Crystal & Space group & System & Method & Result & experiment \\
\hline
Ca$_{6}$N$_{3}$H$_{2}$I & P$\bar{3}$m1 & - & r2SCAN+rVV10 & energy of formation -1.11 eV/atom & - \\
CdLi$_{4}$As$_{2}$ & R3m & - & r2SCAN+rVV10 & energy above competing phases 2 meV/atom & - \\
CdCuYP$_{2}$ & P2$_{1}$/m & - & r2SCAN+rVV10 & density 5.70 g/cm³; cohesive energy 4.18 eV/atom & - \\
KAsSe2 & P-1 & - & r2SCAN+rVV10 & volume 30.2 Å³/atom & KAsSe2 (P1): volume 30.79 Å³/atom (diffraction) \\
HgCu & Pnma & - & r²SCAN & net moment 0.00 μB/atom & - \\
Ti$_{4}$N$_{3}$H & Pm$\bar{3}$m & - & r²SCAN & density 5.19 g/cm³; cohesive energy 5.98 eV/atom; states at Fermi level 0.553 per eV per atom & - \\
pyrite-type MgSe$_{2}$ & - & - & G₀W₀@r2SCAN & least direct gap by G0W0 from r2SCAN 3.41 eV; excess of the least direct gap over the band gap by G0W0 from r2SCAN 0.16 eV & - \\
MgK$_{2}$H$_{4}$ & I4/mmm & - & rev-vdW-DF2 & net moment 0.00 μB/atom & - \\
InHgCl$_{4}$ & P$\bar{1}$ & - & HSE06 & calculated least direct gap 3.85 eV & - \\
Ta$_{2}$Hg$_{2}$O$_{7}$ & Fd$\bar{3}$m & - & r²SCAN & net moment 0.00 μB/atom & - \\
Zn$_{2}$Tm & Imma & - & r²SCAN & density 8.82 g/cm³; energy above competing phases -47 meV/atom; states at Fermi level 0.46 per eV per atom & - \\
Ag$_{6}$SbAsS$_{6}$ & R3 & - & r²SCAN & volume 22.3 Å³/atom & - \\
wurtzite MgS & P63mc & - & r2SCAN, Reuss's bound at 300 K & Reuss bulk modulus at 300 K by r2SCAN 58.1 GPa & MgS (Fm-3m): bulk modulus 78.9 GPa \\
rock-salt YbSe & Fm$\bar{3}$m & - & r2SCAN+rVV10 & density 8.65 g/cm³; energy above competing phases -474 meV/atom; cohesive energy 4.77 eV/atom; states at Fermi level 0.47 per eV per atom & - \\
PbAu$_{4}$Sb$_{3}$ & Imm2 & - & isotropic Eliashberg theory in PBEsol & superconducting temperature by isotropic Eliashberg theory 0.9 K & - \\
Al$_{2}$Ga$_{2}$Li & I4/mmm & - & r²SCAN & resistivity at 300 K of a square wire 8 nm wide in r2SCAN 8.6 μΩ cm & - \\
TiTaB4 & P6/mmm & - & r²SCAN & resistivity at 300 K of a square wire 8 nm wide in r2SCAN 15.9 μΩ cm & - \\
fluorite-type Al$_{2}$Cu & - & - & r²SCAN & phonon-limited resistivity at 300 K 4.0 μΩ cm & Al2Cu (I4/mcm): resistivity 6 μΩ cm \\
NaOs3O9 & P4/mmm & - & r²SCAN & net moment 0.00 μB/atom & - \\
CdMgLu & P$\bar{6}$m2 & - & r2SCAN+rVV10 & energy of formation -0.18 eV/atom & - \\
ordered ZnI$_{1.5}$Cl$_{0.5}$ & C2 & - & r2SCAN+rVV10 & energy of formation -0.84 eV/atom & - \\
double perovskite WMgBa$_{2}$O$_{6}$ & - & temperature: 600, bands: hse06, doping: 21 & Boltzmann transport at a constant relaxation time (r2SCAN's bands fitted to HSE06's, with spin-orbit coupling) & Seebeck coefficient with 10²¹ holes per cm³ at 600 K from the bands alone 232 μV/K; conductivity mass with 10²¹ holes per cm³ at 600 K 2.35 mₑ; complexity factor with 10²¹ holes per cm³ at 600 K 4.4; peak power factor with holes at 600 K for 10 fs 64.6 μW/(cm K²); peak power factor with holes at 600 K for 10 fs along the best axis 64.6 μW/(cm K²); ratio of the best axis's peak power factor with holes at 600 K to the worst axis's at that doping 1.0 & - \\
Ba$_{2}$AsH & R$\bar{3}$m & temperature: 300 & PET-OMat, anharmonic (SCPH), on a structure that the potential relaxed and DFT didn't & lowest static frequency in the superlattice at 300 K by SCPH in a learned potential 16 cm⁻¹; static frequency of the softest mode that doubles the cell at 300 K by SCPH in a learned potential 22 cm⁻¹; anharmonicity σ at 300 K by SCPH in a learned potential 0.38; vibrational free energy at 300 K by SCPH in a learned potential -42.8 meV per atom; temperature from which it is stable by SCPH in a learned potential 0.0 K & - \\
Cu3Se2S & Cmcm & - & r2SCAN+rVV10, from the optical spectrum & plasma energy of the free electrons 3.22 eV & - \\
Pd$_{2}$Th & I4/mmm & - & anisotropic Eliashberg theory in PBEsol & superconducting temperature by anisotropic Eliashberg theory 0.0 K & - \\
SbSI & P3m1 & - & G₀W₀@r2SCAN (with r2SCAN's spin-orbit coupling added) & calculated least direct gap by G0W0 with spin-orbit coupling 1.81 eV; calculated excess of the least direct gap over the band gap by G0W0 with spin-orbit coupling 0.19 eV & - \\
AlAcSrO$_{4}$ & I4mm & - & an optimally tuned hybrid with spin-orbit coupling & calculated band gap 5.49 eV & - \\
HgSrCs$_{2}$Sb$_{2}$ & Pmc2$_{1}$ & - & HSE06 & calculated band gap 0.65 eV & - \\
KICl2 & R-3m & - & r²SCAN & volume 41.8 Å³/atom & KICl2 (P21/c): volume 33.47 Å³/atom (diffraction) \\
MoO$_{5}$Te & P2$_{1}$ & - & r2SCAN+rVV10 & net moment 0.00 μB/atom & - \\
SrTeO$_{3}$ & Ama2 & - & BEEF-vdW & net moment 0.00 μB/atom & - \\
Nb$_{8}$Ba$_{3}$O$_{21}$ & P6$_{3}$/mcm & - & r²SCAN & energy of formation -3.02 eV/atom & - \\